DFT-PBEsol predicts that Al7GaN4P4 [Pm] has a minimum first-shell coordination distance d_min of N of 1.923 Å and a maximum distance from N to its first-shell neighbors of 2.139 Å.
DFT-PBEsol predicts that AlO6Sc3 [Cm] has a m_e* of 1.43 m_0.
DFT (LDA) predicts that NbZr3Si4 [Pmmm] (remark: doubtful: it includes the strain energy of another functional's geometry) has a ΔH_f of -0.55 eV per atom.
HSE06@PBE gives MoO6W [P2_1/m] (+3% biaxial strain in (001), no Poisson relaxation) a calculated minimum direct band gap of 1.709 eV.
DFT-PBEsol gives CaMoO6Ti [P312] a m_e* of 2.37 m_0.
PBE+D3(BJ) predicts that SbTaCl8 [Cmmm] (at 1.5 GPa) has a calculated minimum direct band gap of 1.131 eV.
PBE+U gives CoCrGeO4 [Pnma] a total magnetic moment per atom of 0.00 μB/atom.
optB86b-vdW gives Ge2O8SiW [Cmm2] (remark: doubtful: it includes the strain energy of another functional's geometry) a ΔH_f of -2.03 eV per atom.
GW (G0W0@PBE) gives tetragonal HfO2 (-1% isotropic strain within the (110) plane) a calculated minimum direct band gap of 6.386 eV. In the lab, unstrained HfO2 (monoclinic, P21/c) shows a smallest direct gap of 5.61 eV (powder, 300 K, diffuse reflectance).
DFT-PBEsol gives CuInS2 [I-42d] (in the CuInSe2 lattice) a calculated electronic band gap of 0.00 eV. Experiment gives unstrained CuInS2 (chalcopyrite, I-42d) a band gap of 1.53 eV (single crystal, 300 K, spectroscopic ellipsometry).
DFT-PBEsol predicts that Ag6InSi [P4/mmm] (+1.5% isotropic strain within the (001) plane) has a calculated electronic band gap of 0.00 eV.
revPBE predicts that SnGeSi [P3m1] (+2.4% uniaxial strain along [0001]) has a density of states within about 0.2 eV of the Fermi energy of 0.036 states/eV per atom.